According to DFT (r2SCAN), RbNaMg3O4 (Cm) has a B_0 of 84 GPa.

At the r2SCAN+rVV10 level, CdZnTeS (R3m) shows a largest principal value of the r2SCAN BTE lattice thermal conductivity tensor at 300 K of 11.26 W/(m·K).

In experiments on In0.5Ga0.5N (alloy, wurtzite, P63mc), the band gap is 1.75 eV (film, 295 K, optical absorption). At the hybrid DFT (HSE06) level, ordered In0.5Ga0.5N (Pmc21) shows a theoretical smallest valence-to-conduction band separation at the same k-point of 1.63 eV, a theoretical electronic band gap E_g with SOC included of 1.63 eV, a theoretical density of 6.64 g/cm³ and a decomposition energy (negative if stable) of 70 meV/atom.

At the DFT (r2SCAN) level, the Mn-Ir compound Mn8Ir (I4/mmm) shows a largest atomic magnetic moment of 3.79 Bohr magnetons, a magnetization of 0.00 T, a magnitude of the spin polarisation P at the Fermi energy of 0.00 % and a magnetic energy difference ΔE = E_other − E_FM (lowest-energy other order) of -269 meV per magnetic atom.

According to hybrid DFT (HSE06), the silver zinc gallium selenide AgZn2GaSe4 (I-42m) has a valence-band N_v*K* at the HSE06 level of 1.1, a smallest eigenvalue of the HSE06 hole effective mass tensor of 0.67 m_e, a maximum effective mass of holes over all directions with the HSE06 hybrid functional of 0.81 m_e, a smallest HSE06 direct gap between the top two valence bands near the band edge of 0.00 eV, an assured N_v*K* for holes (HSE06) of 1.1 and an assured HSE06 hole DOS effective mass of 0.80 m_e.

According to r2SCAN+rVV10, Pd2InSe3 (P-3m1) has a theoretical density of 7.55 g/cm³, a decomposition energy (negative if stable) of 38 meV/atom, an E_coh of 3.73 eV per atom and an electronic density of states at the Fermi level N(E_F) of 0.40 per eV per atom.

According to DFT (r2SCAN), a (21-34)-oriented surface of lanthanum scandium oxide La3ScO6 (R-3) has an ionisation energy of 4.3 eV.

According to DFT (r2SCAN), the (01-13) surface of Hf6C (P-3m1) has an electron work function of 4.0 eV.